Calculated properties

When simple cubic Sn is calculated with SevenNet-0 (machine-learned potential), the bulk modulus K is 38 GPa. In experiments on Sn (β, I41/amd), the bulk modulus is 58.2 GPa (293 K). When Al2MnNi (space group P4/mmm, tetragonal) (-4.5% (100) biaxial strain, out-of-plane dimension fixed) is calculated with DFT-PBE, the net magnetization is 0.50 Bohr magnetons per atom. Experiment gives unstrained Ni0.5Mn0.5Al (alloy, Pm-3m) a saturation moment per atom of 0.385 μB (4 K, vibrating sample magnetometry). When Hf2O10Zr3 (space group I4/mmm, tetragonal) is calculated with MACE-MPA-0 (machine-learned potential), the Hill shear modulus is 90.25 GPa, the isotropic Young's modulus in the Voigt–Reuss–Hill (VRH) scheme is 240.2 GPa, the single-crystal elastic constant C11 is 354.7 GPa, the single-crystal elastic constant C12 is 268.3 GPa, the single-crystal elastic constant C13 is 87.90 GPa and the single-crystal elastic constant C33 is 536.2 GPa. When CuAu-ordered AlGaN2 (-2% equibiaxial strain in (001)) is calculated with DFT-PBE, the lattice parameter a is 3.105 angstrom, the length of lattice vector c is 4.554 angstrom, the calculated density is 4.718 g/cm^3, the mean nearest-neighbor separation is 1.910 angstrom, the minimum distance from N to its nearest neighbors is 1.895 angstrom and the maximum distance from N to its first-shell neighbors is 1.956 angstrom. We ran DFT-PBE on GaInO4Zn (space group R3m, rhombohedral) and found that its computed band-gap energy is 1.36 eV. In experiments on GaInO4Zn (phase not stated), the band gap is 3.4 eV. We ran DFT-PBE on LaNbO6Pb2 (space group Amm2, orthorhombic) (+0.75% equibiaxial strain in (001)) and found that its computed band-gap energy is 2.73 eV. We ran Stillinger-Weber (force field) on S3SeZn4 (space group P3m1, trigonal) and found that its cell volume per atom is 20.6 Å3/atom. When KLaSn2O6 (space group P4/mmm) (started as P4/mmm) is calculated with PBE0@PBE, the computed band-gap energy is 3.93 eV. When CsFeTe2 (space group C2/c, monoclinic) is calculated with DFT-PBEsol, the maximum local spin moment is 3.009 μ_B. When PdCoSi4 (space group P4/mmm) (+1.5% biaxial strain in the (001) plane) is calculated with PET-OMAD-S (machine-learned potential), the lowest zone-center optical phonon frequency (negative if imaginary) is 142.2 1/cm. When NNb (space group P63mc, hexagonal) is calculated with RPBE, the computed band-gap energy is 0.00 eV. Experimentally, NNb (δ, cubic, Fm-3m) has a band gap of 0 eV (a metal, no gap). When GeMnO4 (space group Cmmm, orthorhombic) is calculated with DFT-PBE, the orientationally averaged effective hole mass (harmonic average) is 1.623 m_0 and the maximum local spin moment is 2.614 μ_B. We ran PET-OMAD-S (machine-learned potential) on ZnSiN2 (space group P3m1) and found that its bulk modulus K is 182 GPa. We ran DFT-PBEsol on a sheet of TbLaTe6 and found that its D(E) averaged from about 0.2 eV below to about 0.2 eV above EF is 0.939 states/eV per atom, its spin polarisation near the Fermi level is -73.81 % and its maximum local spin moment is 5.874 μ_B. We ran DFT-PBEsol on Sc2BiAlO6 (space group P-6m2) and found that its heat of formation is -2.59 eV atom⁻¹. We ran MACE-MPA-0 (machine-learned potential) on AlMoRu2 (space group Fm-3m, cubic) and found that its Hill shear modulus is 72.44 GPa, its isotropic Young's modulus in the Voigt–Reuss–Hill (VRH) scheme is 199.6 GPa, its single-crystal elastic constant C11 is 314.7 GPa, its single-crystal elastic constant C12 is 250.0 GPa, its single-crystal elastic constant C44 is 123.2 GPa and its ν_VRH is 0.378. We ran MACE-MPA-0 (machine-learned potential) on Li2SrNb2Se7 (space group I4/mmm) and found that its lowest zone-center optical phonon frequency (negative if imaginary) is -102.9 1/cm. We ran SevenNet-l3i5 (machine-learned potential) on HfN4TiZr2 (space group Pmm2, orthorhombic) and found that its lowest zone-center optical phonon frequency (negative if imaginary) is 119.6 1/cm. When GeO8Si3 (space group P2/m, monoclinic) (-0.8% axial strain in the [100] direction) is calculated with DFT-PBEsol, the CBM effective mass is 0.46 m_0. We ran DFT (LDA) on BaSrTiRuO6 (space group P4mm) (-2.25% biaxial strain in the (110) plane) and found that its D(E) averaged from about 0.2 eV below to about 0.2 eV above EF is 0.396 states/eV per atom. When ZrBr4 (space group P2/c) (-1.5% biaxial strain in the (001) plane) is calculated with optB86b-vdW (remark: doubtful), the orientationally averaged effective hole mass (harmonic average) is 1.176 m_0. We ran DFT-PBE on Cs2FI (space group R-3m, rhombohedral) and found that its heat of formation is -2.08 eV atom⁻¹. We ran HSE06@PBE on GaIn3P4 (space group P-4m2, tetragonal) and found that its computed band-gap energy is 1.29 eV. When In0.75Ga0.25P (P63mc) is measured, the band gap is 1.6 eV (nanostructure, 10 K, photoluminescence assigned to band-to-band emission). When Mn2Sb2Yb (space group P-3m1, trigonal) (-1% equibiaxial strain in (0001)) is calculated with WC, the maximum local spin moment is 3.554 μ_B. Experiment gives unstrained Mn2Sb2Yb (P-3m1) an ordered moment of 3.6 μB (for Mn, give or take 0.1, by neutron diffraction).